First-principles data

PBEsol gives monoclinic scandium indium niobium oxide ScInNb2O8 (P2) (remark: doubtful) a hole conductivity effective mass (directional harmonic mean) of 2.491 m0. PET-OMat-S (machine-learned potential) gives cubic Li-Rh-Sn compound LiRh2Sn (Fm-3m) a V/N of 14.9 Å³/atom. HSE06 predicts that cubic manganese zinc carbide Mn3ZnC (Pm-3m) (+1.2% biaxial strain in the (110) plane) has a V/N of 13.7 Å³/atom. In experiments on Cu2CdGeS4 (Pmn21), the volume is 19.85 Å³/atom (diffraction). PBEsol gives tetragonal Cu2CdGeS4 (I-42m) a V/N of 19.3 Å³/atom. B1WC gives GeSi5 (I-4m2) a computed minimum direct band gap of 1.291 eV. PBEsol+D3(BJ) gives rhombohedral ordered Sr0.5Ca0.5S (R-3m) a frequency of the lowest Γ-point optical mode (negative values denote imaginary frequencies) of 140.9 1/cm. PET-OMAD-S+D3(BJ) (machine-learned potential) gives monoclinic ordered LiAlS0.5Se1.5 (C2) a frequency of the lowest Γ-point optical mode (negative values denote imaginary frequencies) of 73.18 1/cm. optB88-vdW gives tetragonal Ir-Ag-Sn compound IrAgSn4 (P4/mmm) a V/N of 24.2 Å³/atom.